Calculated properties

tetragonal Ba<sub>2</sub>Ag<sub>2</sub>SeTeF<sub>2</sub> in P4mm, tetragonal, ε<sub>biax</sub> = +3% in the (100) plane by r²SCAN -> lowest ω<sub>opt</sub>(Γ) (< 0 if imaginary) 31.38 cm⁻¹
tetragonal MnSn<sub>2</sub> in I4/mcm, tetragonal by GGA-PBEsol -> near-Fermi-level density of states (DOS, window half-width ≈ 0.4 eV) 0.615 states/eV per atom, DOS spin polarization near E<sub>F</sub> -27.54 %, largest atomic spin magnetic moment 2.208 μ_B; vs experimental value: ordered moment = 2.36 μB (CuAl2 (C16) type, for Mn, 77 K, neutron diffraction)
rhombohedral Sr<sub>2</sub>AlTaO<sub>6</sub> in R-3, rhombohedral, cell parameters taken from Ca<sub>2</sub>AlTaO<sub>6</sub> by DD-r2SCANH -> calculated energy band gap 6.49 eV
monoclinic CaY<sub>4</sub>Se<sub>7</sub> in Cm, monoclinic by mBEEF -> conduction-band effective mass 0.58 mₑ
monoclinic ordered Al<sub>1.5</sub>Ga<sub>0.5</sub>O<sub>3</sub> in Pc, monoclinic, +2% strain applied along the [010] axis by HSE -> calculated lowest direct bandgap 6.290 eV; vs experimental value: Al1.5Ga0.5O3 (alloy, R-3c): band gap = 7.88 eV (film, XPS energy-loss onset)
monoclinic Sc<sub>3</sub>Al<sub>3</sub>N<sub>2</sub>O<sub>6</sub> in C2/m, monoclinic by r2SCAN+D3(BJ)-ATM -> total (electronic + ionic) dielectric constant 13.7
rhombohedral GaAl<sub>2</sub>B<sub>2</sub>P<sub>5</sub> in R3m, rhombohedral by PET-MAD-S 1.6 (machine-learned potential) -> lowest ω<sub>opt</sub>(Γ) (< 0 if imaginary) 76.18 cm⁻¹, κ<sub>l</sub>,avg (300 K) 35.81 W/(m K), κ<sub>ph</sub>(300 K) perpendicular to the c axis 42.90 W/(m K), average κ<sub>L</sub> at 300 K (isotopically pure) 36.84 W/(m K)
tetragonal PtNiCuAl<sub>3</sub> in P4mm, tetragonal by optB88-vdW -> near-Fermi-level density of states (DOS, window half-width ≈ 0.2 eV) 0.305 states/eV per atom